First-principles data

At the HSE06+D3 level, CaIn2P2 (space group P63/mmc) shows a volume per atom of 24 Å³/atom. Experimentally, it has a volume of 24.39 Å³/atom (90 K, diffraction).
According to r²SCAN, Hf4Ti2TlPbB10 (space group P3m1) has a volume per atom of 12 Å³/atom.
At the r2SCAN+rVV10 level, VIn15P16 (space group I-43m) shows a volume per atom of 25 Å³/atom.
According to r²SCAN, Sc3As (space group Cmcm) has a volume per atom of 21 Å³/atom.
According to r2SCAN+U+rVV10, Tl2W2O7 (space group P-1) has a volume per atom of 15 Å³/atom.
At the HSE06 level, Mg3ZrSn4I18 (space group P3) shows a volume per atom of 43 Å³/atom.
According to r2SCAN+rVV10, La4Os2Si2SbO2Br (space group P4/nmm) has a volume per atom of 21 Å³/atom.
According to r²SCAN, HfTiNb2C4 (space group P2/m) has a volume per atom of 11 Å³/atom.
At the HSE06 level, HgZn6O7 (space group R3) shows a volume per atom of 13 Å³/atom.
At the r2SCAN+rVV10 level, Nb2O5 (space group C2/m) shows a volume per atom of 13 Å³/atom. Experiment gives it a volume of 14.64 Å³/atom (diffraction).
At the r²SCAN level, Y4Pt9Al27 (space group C2/m) shows a volume per atom of 17 Å³/atom.
According to r²SCAN, Ca3AlP3 (space group P63/m) has a volume per atom of 26 Å³/atom.